r²SCAN+D3(BJ) run on LiO₂Br in P4₂/ncm, -2.4% equibiaxial strain in (001) finished: mean atomic volume = 13.7 Å³/atom
PBEsol run on magnesium telluride (MgTe) in F4̄3m finished: mean atomic volume = 33.4 Å³/atom; vs measured: MgTe (P63mc): volume = 32.42 Å³/atom (diffraction)
r2SCAN run on InGaB₂As₄ in P1, +1.5% equibiaxial strain in (001) finished: mean atomic volume = 19.5 Å³/atom
r2SCAN run on Cu3Pb in I4/mmm finished: mean atomic volume = 15.1 Å³/atom
PBEsol run on molybdenum diarsenide (MoAs₂) in C2/m, +1.2% equibiaxial strain in (001) finished: mean atomic volume = 16.9 Å³/atom; vs measured: unstrained MoAs2 (C2): volume = 16.77 Å³/atom (diffraction)
r2SCAN run on YZrSbO6 in P-31c finished: mean atomic volume = 13.3 Å³/atom
r²SCAN+rVV10 run on Ta₅W₄Mo in P4/mmm finished: mean atomic volume = 16.6 Å³/atom
MACE-MPA-0 (machine-learned potential) run on Rh₃PtCu₄ in P2/m finished: mean atomic volume = 13.5 Å³/atom
rVV10 run on FeSnPb₂O₆ in R3̄, R3̄ ordered phase, 100% dissimilar pairs (remark: doubtful) finished: mean atomic volume = 15.5 Å³/atom
MACE-MPA-0 (machine-learned potential) run on titanium monosilicide (TiSi) in Cmmm finished: mean atomic volume = 14.4 Å³/atom
PBEsol run on TiPt₈ in I4/mmm, -3% [110] uniaxial strain finished: mean atomic volume = 14.8 Å³/atom; vs measured: unstrained TiPt8 (I4/mmm): volume = 14.96 Å³/atom (diffraction)
PBEsol run on Mn₂Ir in Fd3̄m finished: mean atomic volume = 11.6 Å³/atom
PBEsol run on GaAl₃P₂Sb₂ in Amm2, -3% [001] uniaxial strain finished: mean atomic volume = 24.1 Å³/atom
r2SCAN run on alpha-Sr₂VO₄ finished: mean atomic volume = 13.1 Å³/atom; vs measured: volume = 13.22 Å³/atom (diffraction)
PBEsol run on Cu2Ga2STe3 in P1, P1 order with 50% unlike pairs finished: mean atomic volume = 24.5 Å³/atom
PBEsol run on WTi₂Si₂C₅ in R3m finished: mean atomic volume = 11.8 Å³/atom